Simulation summary

crystal, symmetry, case, functional, calculated band gap [eV], experiment
Pb2SO, "Pmma, orthorhombic", -, N12, 0.00, -
ZnSnO2, "Imma, orthorhombic", -, rVV10, 1.43, -
InGeBi, "Cm, monoclinic", on the lattice of InGeSb, r²SCAN, 0.00, -
CBr4, "I-42m, tetragonal", -, rVV10, 2.19, -
RuFeZn4, "Pmmm, orthorhombic", -, optB88-vdW, 0.00, -
Y2Se3, P-3m1, +0.75% shear strain between [1-100] and [0001], HSE, 1.82, -
MnAl2Sn, P63/mmc, -, PBEsol+DMFT, 0.00, -
α-Sr2VO4, "I4/mmm, tetragonal", "+1.5% biaxial strain in the (001) plane, other dimensions held", HSE, 0.00, "Sr2VO4 (I4/mmm): band gap 0.2 eV (film, optical conductivity)"
Cd2LuSbO6, "C2/m, monoclinic", on the lattice of Ca2LuSbO6, GGA-PBEsol, 1.40, -
La4Zn4Al3In, "Pm, monoclinic", "-2.25% uniaxial strain along [100], other dimensions held", HISS, 0.00, -
Al2NbVO8, "Pmma, orthorhombic", +2.4% biaxial strain in the (001) plane, GGA-PBEsol, 2.93, -
Nb2C, "P-3m1, trigonal", +1% biaxial strain in the (11-20) plane, HSE, 0.00, "unstrained NbC0.5 (alloy, orthorhombic): band gap 0 eV (a metal, no gap)"